{"formula": "tetragonal As4SiSnZn2", "sg": "I-42m", "case": "at 1 GPa", "xc": "hybrid DFT (HSE06)", "calculated minimum vertical band gap [eV]": 0.804}
{"formula": "CaPtN", "sg": "P42/mmc", "xc": "r2SCAN-L", "atomic volume [Å³/atom]": 17}
{"formula": "cubic perovskite BaMoO3", "sg": "Pm-3m", "case": "+1% [001] uniaxial strain", "xc": "HSE12s", "lowest ω_opt(Γ) (< 0 if imaginary) [1/cm]": 148.4}
{"formula": "LiCNS", "sg": "R3m", "xc": "DFT (r2SCAN)", "remark": "without LO-TO splitting", "highest optical phonon frequency at Γ [1/cm]": 2211}
{"formula": "rhombohedral La2NiTe", "sg": "R-3m", "xc": "DFT-PBEsol", "E_f [eV/atom]": -0.8}
{"formula": "MgZn3Te4", "sg": "R3m", "experiment": "MgZn3Te4 (alloy, F-43m): band gap = 2.4 eV (UV-vis-NIR transmittance)", "xc": "hybrid DFT (HSE06)", "calculated electronic band gap [eV]": 2.2}
{"formula": "cubic Ba2MnO6Te", "sg": "Fm-3m", "experiment": "volume = 13.84 Å³/atom (100 K, diffraction)", "xc": "PBEsol+U", "remark": "not the ground state", "atomic volume [Å³/atom]": 14}
{"formula": "hexagonal AgCu2Ta", "sg": "P-6m2", "xc": "EAM (force field)", "atomic volume [Å³/atom]": 15}
{"formula": "rhombohedral F6GaSb", "sg": "R-3", "xc": "EV93", "mean electronic dielectric constant ε∞": 2.709, "directionally averaged long-wavelength refractive index": 1.646, "linear birefringence (e-ray index minus o-ray index)": 0.024}
{"formula": "hexagonal BaPtZn", "sg": "P63/mmc", "case": "-1% [11-20] uniaxial strain", "xc": "DFT-PBEsol", "lowest ω_opt(Γ) (< 0 if imaginary) [1/cm]": 48.39}
{"formula": "rhombohedral AuF6Fe", "sg": "R-3", "case": "-0.8% (10-10) biaxial strain", "xc": "r2SCAN+rVV10", "atomic volume [Å³/atom]": 13}
{"formula": "trigonal Bi2In2S5", "sg": "P-3m1", "xc": "SCAN+rVV10", "E_f [eV/atom]": -0.4}
{"formula": "hexagonal Ni5Ta", "sg": "P-62m", "xc": "DFT-PBEsol", "remark": "without LO-TO splitting", "highest optical phonon frequency at Γ [1/cm]": 298}
{"formula": "hexagonal B2Nb4SnTe", "sg": "P-6m2", "xc": "hybrid DFT (HSE06)", "E_f [eV/atom]": -0.6}
{"formula": "monoclinic O6SrV2", "sg": "C2/m", "case": "+1.6% (010) biaxial strain", "xc": "mTASK", "calculated minimum vertical band gap [eV]": 3.549}
{"formula": "trigonal OZn", "sg": "P3m1", "case": "+1.2% (0001) biaxial strain", "experiment": "unstrained OZn (P63mc): band gap = 3.2 eV (300 K)", "xc": "DFT (r2SCAN)", "calculated minimum vertical band gap [eV]": 1.158}
{"formula": "antifluorite Na2Te", "experiment": "a = 7.294 Å (C1), density = 2.9 g/cm³", "xc": "DFT-PBEsol", "lattice parameter along the a axis [angstrom]": 7.254, "density [g/cc]": 3.021, "mean distance to the closest neighbouring atom [angstrom]": 3.141, "average distance d_avg from Na to the 4 nearest atoms [angstrom]": 3.141}
{"formula": "monoclinic AlGaN4Sc2", "sg": "C2/m", "xc": "PET-OMat-S+D3(BJ) (machine-learned potential)", "atomic volume [Å³/atom]": 10}
{"formula": "rhombohedral Co2FeLa", "sg": "R-3m", "xc": "DFT-PBEsol", "E_f [eV/atom]": 0.0}
{"formula": "tetragonal CaPd2Si2Sr", "sg": "P4mm", "xc": "DFT-PBEsol", "atomic volume [Å³/atom]": 21}
{"formula": "Na2CdGeS4", "sg": "I-4", "xc": "hybrid DFT (HSE06)", "effective mass of electrons [m0]": 0.31}
{"formula": "hexagonal AuLaZn", "sg": "P-6m2", "xc": "hybrid DFT (HSE06)", "density of states N(E) averaged over approximately EF ± 0.2 eV [states/eV per atom]": 0.506, "avg. Fermi velocity vF [10⁵ m/s]": 5.600}
{"formula": "ScS2", "sg": "C2/m", "xc": "DFT-PBEsol", "εs": 15}
{"formula": "orthorhombic Al3Cu2Ni", "sg": "Imma", "xc": "BEEF-vdW", "density of states N(E) averaged over approximately EF ± 0.4 eV [states/eV per atom]": 0.307, "AlCu–AlNi mixing energy (P6/mmm endmembers as reference) [meV per atom]": -15.16}
{"formula": "rhombohedral AlInSSe5Zn3", "sg": "R3", "xc": "CAM-B3LYP", "remark": "doubtful: it includes the strain energy of another functional's geometry", "Zn3InAlSe6–Zn3InAlS6 mixing energy (R3 endmembers as reference) [meV per atom]": 6.906}
{"formula": "orthorhombic As2BIn2Sb", "sg": "Imm2", "xc": "evGW@r2SCAN", "calculated electronic band gap [eV]": 0.7}
{"formula": "monoclinic BiNa2Se4Y", "sg": "P2/m", "xc": "B3PW91", "atomic volume [Å³/atom]": 27}
{"formula": "c-Zr3N4", "sg": "I-43d", "case": "+1% biaxial strain in the (110) plane, other dimensions held", "xc": "PET-OMat-S (machine-learned potential)", "remark": "without LO-TO splitting", "highest optical phonon frequency at Γ [1/cm]": 628}
{"formula": "rhombohedral Hg3STe3Zn", "sg": "R3m", "case": "+2.4% (11-20) biaxial strain", "xc": "DFT (r2SCAN)", "lattice parameter c [angstrom]": 11.14, "density [g/cc]": 7.035, "mean distance to the closest neighbouring atom [angstrom]": 2.610, "shortest center-to-vertex distance in the S coordination polyhedron [angstrom]": 2.343, "longest S bond length in the first coordination shell [angstrom]": 2.750, "out-of-plane strain normal to (11-20) [%]": -2.155}
{"formula": "trigonal NbTa2W3", "sg": "P-3m1", "xc": "PET-OMat-S (machine-learned potential)", "lowest ω_opt(Γ) (< 0 if imaginary) [1/cm]": 128.3}
{"formula": "trigonal Ga4SeTe3", "sg": "P3m1", "case": "at 6 GPa", "xc": "HSE06+D3(BJ)", "atomic volume [Å³/atom]": 24}
{"formula": "monoclinic Br5Li3Tl2", "sg": "C2/m", "xc": "DFT (r2SCAN)", "E_f [eV/atom]": -1.5}